DFT results

1. ordered BeSe0.25S0.75 [P-43m, no. 215]: HSE06@PBE theoretical band gap 3.53 eV
2. Sn2NF4I [Pmmm, no. 47]: DFT (LDA) theoretical band gap 0.00 eV
3. Li2PbWO6 [P4/m, no. 83]: hybrid DFT (HSE06) theoretical band gap 1.50 eV
4. ZrTe2 [Cmce, no. 64]: PBE+D3(BJ) theoretical band gap 0.00 eV
5. Na2KSe3 [Amm2, no. 38], on the lattice of Na2KS3: DFT (LDA) theoretical band gap 0.00 eV
6. cubic perovskite SrSnO3: hybrid DFT (HSE06) theoretical band gap 2.78 eV [measured: SrSnO3 (Pnma): band gap 3.93 eV]
7. Cd6S3SeTe2 [P3m1], +2% biaxial strain in the (11-20) plane: DFT (LDA) theoretical band gap 0.00 eV
8. SrPd5 [P6/mmm, no. 191], on the lattice of SrCu5: DFT-PBE theoretical band gap 0.00 eV
9. α-HFeO2, no spin: DFT-PBEsol theoretical band gap 0.00 eV
10. vysotskite (PdS): DFT-PBE theoretical band gap 0.00 eV [measured: band gap 1.6 eV (approximate, n-type)]
11. GaAl2P3 [P3m1, no. 156]: DFT-PBEsol theoretical band gap 1.43 eV
12. CdO [F-43m]: PBEsol0 theoretical band gap 1.59 eV [measured: CdO (Fm-3m): band gap 0.84 eV (100 K, thermoreflectance)]
13. HfO2 [P42/nmc, no. 137]: r2SCAN0 theoretical band gap 7.44 eV [measured: HfO2 (phase not stated): band gap 5.5 eV (approximate)]
14. Sc2AlN3 [P-3m1, no. 164], -0.8% uniaxial strain along [0001]: PBEsol0 theoretical band gap 2.01 eV
15. ordered W0.5Mo0.5O3 [P4cc, no. 103]: HSE06@PBE theoretical band gap 2.46 eV
16. H-LaBO3, +2% uniaxial strain along [001]: hybrid DFT (HSE06) theoretical band gap 6.19 eV
17. NbWO4 [P21/c, no. 14], at 4 GPa: DFT (r2SCAN) theoretical band gap 0.00 eV
18. WRu2 [Fd-3m, no. 227], on the lattice of TaRu2: WC theoretical band gap 0.00 eV
19. ordered Mg0.25Zn0.75O [P-43m, no. 215], -3% uniaxial strain along [001]: hybrid DFT (HSE06) theoretical band gap 2.88 eV [measured: Mg0.25Zn0.75O (alloy, wurtzite, P63mc): band gap 3.8 eV (film, 300 K, optical absorption)]
20. TiTa2Nb2Ru5 [P4/mmm, no. 123]: DFT (r2SCAN) theoretical band gap 0.00 eV
21. Hf2TiIrSi4 [Pm, no. 6], -2.25% uniaxial strain along [010], other dimensions held: rSCAN theoretical band gap 0.00 eV
22. spinel CuCo2S4: WC theoretical band gap 0.00 eV [measured: band gap 0 eV (a metal, no gap)]
23. Au2AsPO8 [C2]: PBEsol+D3(BJ) theoretical band gap 1.64 eV
24. cubic antiperovskite Na3OI, +2.4% biaxial strain in the (001) plane: DFT-PBE theoretical band gap 1.84 eV
25. BiAlO3 [R-3c]: HSE06@PBE theoretical band gap 3.62 eV
26. B1 MgS: GW (G₀W₀@PBE) theoretical band gap 4.12 eV
27. ordered ScTa0.5Nb0.5O4 [P2, no. 3], +2.4% uniaxial strain along [100]: hybrid DFT (HSE06) theoretical band gap 5.21 eV
28. ordered AlTe0.25Se0.375S0.375 [P3m1, no. 156], on the lattice of Ga8Te2Se3S3: HSEsol theoretical band gap 1.28 eV
29. Li2PdO2 [C2, no. 5]: HSE06+D3(BJ) theoretical band gap 1.20 eV
30. PbBrI [P3m1, no. 156]: GW (G₀W₀@LDA) theoretical band gap 3.44 eV
31. Ti2HfCN2 [Imm2, no. 44], +1% uniaxial strain along [100], other dimensions held: DFT-PBEsol theoretical band gap 0.00 eV
32. HfGeSi4N8 [I-4]: DFT-PBEsol theoretical band gap 2.49 eV